DFT results

RS-DDH run on orthorhombic As5Ga6P (Pmm2, #25), Al substitutional on Ga (site 3 of 4), site fraction 1/12 finished: theoretical largest spacing between adjacent energy levels near the Fermi level = 1.438 eV, theoretical gap between the highest occupied and lowest unoccupied levels = 1.438 eV
HSE06 run on rhombohedral Cr2MnO6Sn (R3, #146), In substitutional on Mn, site fraction 1/4 (remark: doubtful: the moment doesn't fit the electron count, so bands are partly filled on this k-mesh) finished: theoretical largest spacing between adjacent energy levels near the Fermi level = 2.972 eV, theoretical gap between the highest occupied and lowest unoccupied levels = 0.000 eV, M_tot per cell = 9.75 Bohr magnetons, highest spin moment of any atom = 4.553 Bohr magnetons
r²SCAN run on monoclinic AsGa3P2 (C2/m, #12), neutral native P interstitial, cell size N_atoms = 36 finished: theoretical largest spacing between adjacent energy levels near the Fermi level = 0.315 eV, theoretical gap between the highest occupied and lowest unoccupied levels = 0.000 eV
LDA+SOC run on layered LiNbO2, As substitutional on Li, site fraction 1/8 finished: theoretical largest spacing between adjacent energy levels near the Fermi level = 0.240 eV, theoretical gap between the highest occupied and lowest unoccupied levels = 0.240 eV
GW (G₀W₀@r²SCAN) run on monoclinic O4SrW (C2/c, #15) finished: theoretical largest spacing between adjacent energy levels near the Fermi level = 6.988 eV, theoretical gap between the highest occupied and lowest unoccupied levels = 6.988 eV
DD-RSH-CAM run on monoclinic Ca2GeSe4Sn (P2/m, #10), neutral Se-site vacancy (next to 3 Ca, 1 Ge and 2 Sn), cell size N_atoms = 32 finished: theoretical largest spacing between adjacent energy levels near the Fermi level = 1.508 eV, theoretical gap between the highest occupied and lowest unoccupied levels = 1.508 eV
HSE06+D3(BJ) run on monoclinic Hf2S5Se3Sn2 (Pm, #6), Te substitutional on S (site 3 of 5), x_Te = 10% finished: theoretical largest spacing between adjacent energy levels near the Fermi level = 0.761 eV, theoretical gap between the highest occupied and lowest unoccupied levels = 0.761 eV
r²SCAN run on Gd2Mo3O12 (P-421m) finished: theoretical largest spacing between adjacent energy levels near the Fermi level = 3.942 eV, theoretical gap between the highest occupied and lowest unoccupied levels = 3.942 eV
rMS-RPBEl run on orthorhombic Cd2HgMnTe4 (Pmm2, #25), Fe substitutional on Mn, site fraction 1/4 finished: theoretical largest spacing between adjacent energy levels near the Fermi level = 0.695 eV, theoretical gap between the highest occupied and lowest unoccupied levels = 0.695 eV
RS-DDH run on gamma-Mg2O4Si finished: theoretical largest spacing between adjacent energy levels near the Fermi level = 8.503 eV, theoretical gap between the highest occupied and lowest unoccupied levels = 8.503 eV [experimental value: Mg2O4Si (forsterite, Pnma): band gap = 8.7 eV (300 K, normal-incidence specular reflectance)]
DD-r²SCANH run on Ba2VPO7 (Cm), neutral O vacancy (site 1 of 5), 33-atom cell finished: theoretical largest spacing between adjacent energy levels near the Fermi level = 4.895 eV, theoretical gap between the highest occupied and lowest unoccupied levels = 4.895 eV, M_tot per cell = 2 Bohr magnetons, highest spin moment of any atom = 1.318 Bohr magnetons
AM05 run on cubic F3NiRb (Pm-3m, #221), Li substitutional on Ni, site fraction 1/6 (remark: doubtful: the moment doesn't fit the electron count, so bands are partly filled on this k-mesh) finished: theoretical largest spacing between adjacent energy levels near the Fermi level = 0.631 eV, theoretical gap between the highest occupied and lowest unoccupied levels = 0.000 eV
r²SCAN+rVV10 run on orthorhombic MnSe (Amm2, #38), As substitutional on Se (5-fold site), site fraction 1/12 finished: theoretical largest spacing between adjacent energy levels near the Fermi level = 0.676 eV, theoretical gap between the highest occupied and lowest unoccupied levels = 0.000 eV [experimental value: undoped MnSe (NaCl type, Fm-3m): band gap = 2.5 eV]
WC run on beta-N4Si3 (P6_3/m, #176), Cd substitutional on Si, site fraction 1/18 (remark: doubtful: the moment doesn't fit the electron count, so bands are partly filled on this k-mesh) finished: theoretical largest spacing between adjacent energy levels near the Fermi level = 3.675 eV, theoretical gap between the highest occupied and lowest unoccupied levels = 0.000 eV [experimental value: undoped N4Si3 (c (cubic), Fd-3m): band gap = 4.8 eV]
HSE06 run on tetragonal ordered ZnS0.8Te0.2 (I-4, #82), neutral H interstitial, cell size N_atoms = 30 (remark: doubtful) finished: theoretical largest spacing between adjacent energy levels near the Fermi level = 1.361 eV
HSE06 run on 3R β-CCuNS (R3m, #160), Al substitutional on C, site fraction 1/13 (remark: doubtful) finished: theoretical largest spacing between adjacent energy levels near the Fermi level = 1.689 eV [experimental value: CCuNS (β, R3m): optical gap = 3.6 eV (p-type, absorption edge at 345 nm, diffuse reflectance)]
r²SCAN run on monoclinic Pb4Se4SnTe (Cm, #8), neutral Pb-site vacancy (site 4 of 4), cell size N_atoms = 30 finished: theoretical largest spacing between adjacent energy levels near the Fermi level = 0.820 eV, theoretical gap between the highest occupied and lowest unoccupied levels = 0.000 eV [experimental value: undoped Pb4Se4SnTe (alloy, Fm-3m): band gap = 0.14 eV (300 K, handbook value)]
HSE06 run on PbCdSe2 (C2/m), Al substituting for Pb (site 1 of 2), 1 in 12 finished: theoretical largest spacing between adjacent energy levels near the Fermi level = 1.027 eV, theoretical gap between the highest occupied and lowest unoccupied levels = 0.000 eV
HSE06 run on orthorhombic Ba4O10Ti3 (Fmm2, #42), H substitutional on O (site 2 of 4), site fraction 1/20 (remark: doubtful) finished: theoretical largest spacing between adjacent energy levels near the Fermi level = 2.657 eV, M_tot per cell = 0.500 Bohr magnetons, highest spin moment of any atom = 0.106 Bohr magnetons
HSE06 run on double perovskite CeCl6Cs2Na, Ba substitutional on Cs, site fraction 1/8 (remark: doubtful) finished: theoretical largest spacing between adjacent energy levels near the Fermi level = 4.169 eV [experimental value: CeCl6Cs2Na (Fm-3m): optical gap = 3.52 eV (nanostructure, UV-vis absorption)]
HSE06 run on tetragonal GeO2 (I4/m, #87), vanadium substitutional on Ge, x_V = 8.33% (remark: doubtful) finished: theoretical largest spacing between adjacent energy levels near the Fermi level = 3.216 eV [experimental value: undoped GeO2 (rutile, P42/mnm): band gap = 4.68 eV]
HSE06 run on hexagonal HgO, Mn substitutional on Hg, site fraction 1/12 finished: theoretical largest spacing between adjacent energy levels near the Fermi level = 0.932 eV, theoretical gap between the highest occupied and lowest unoccupied levels = 0.197 eV, M_tot per cell = 5 Bohr magnetons, highest spin moment of any atom = 4.074 Bohr magnetons [experimental value: undoped HgO (Pnma): band gap = 1.9 eV (powder)]
HSE06 run on rhombohedral Lu6O12W (R-3, #148), S substitutional on O (next to 4 Lu), x_S = 8.33% finished: theoretical largest spacing between adjacent energy levels near the Fermi level = 3.757 eV, theoretical gap between the highest occupied and lowest unoccupied levels = 3.757 eV
PBE0 run on cubic ordered Rb0.5K0.5Cl (Fm-3m, #225), Na substitutional on Rb, site fraction 1/8 finished: theoretical largest spacing between adjacent energy levels near the Fermi level = 6.871 eV, theoretical gap between the highest occupied and lowest unoccupied levels = 6.871 eV
GW (G₀W₀@r²SCAN) run on HgB2SnO6 (R-3), neutral O vacancy, 40-atom cell finished: theoretical largest spacing between adjacent energy levels near the Fermi level = 3.453 eV, theoretical gap between the highest occupied and lowest unoccupied levels = 3.453 eV
GGA-PBEsol run on triclinic Bi2S3 (P-1, #2), neutral S-site vacancy (5-fold site), cell size N_atoms = 30 (remark: doubtful) finished: theoretical largest spacing between adjacent energy levels near the Fermi level = 0.298 eV [experimental value: undoped Bi2S3 (phase not stated): band gap = 1.3 eV (direct, approximate)]
r²SCAN run on vacancy-ordered double perovskite Rb2PtCl6 (Fm-3m), Cs substituting for Rb, 1 in 8 finished: theoretical largest spacing between adjacent energy levels near the Fermi level = 2.157 eV, theoretical gap between the highest occupied and lowest unoccupied levels = 2.157 eV
TASK run on monoclinic Ge5SeSnTe5 (Pm, #6) finished: theoretical largest spacing between adjacent energy levels near the Fermi level = 0.776 eV, theoretical gap between the highest occupied and lowest unoccupied levels = 0.776 eV
TPSS run on tetragonal ordered Si0.5Ge0.5 (P4_122, #91), neutral Si antisite on the Ge site, cell size N_atoms = 64 finished: theoretical largest spacing between adjacent energy levels near the Fermi level = 0.455 eV, theoretical gap between the highest occupied and lowest unoccupied levels = 0.455 eV [experimental value: Si0.5Ge0.5 (alloy, amorphous): optical gap = 1.43 eV (film, hydrogenated a-Si,Ge:H, about 50 at.% Ge, magnetron sputtered, Tauc plot)]
r²SCAN0 run on triclinic ordered HfS0.2Se1.8 (P1, #1), Te substitutional on Se (site 7 of 9), site fraction 1/18 finished: theoretical largest spacing between adjacent energy levels near the Fermi level = 1.955 eV, theoretical gap between the highest occupied and lowest unoccupied levels = 1.955 eV
PBE0 run on orthorhombic Hg3SeTe4Zn2 (Imm2, #44) finished: theoretical largest spacing between adjacent energy levels near the Fermi level = 0.992 eV, theoretical gap between the highest occupied and lowest unoccupied levels = 0.992 eV
GGA-PBEsol run on YNbO4 (P2/c) finished: theoretical largest spacing between adjacent energy levels near the Fermi level = 3.394 eV, theoretical gap between the highest occupied and lowest unoccupied levels = 3.394 eV [experimental value: YNbO4 (C2/c): band gap = 4.1 eV]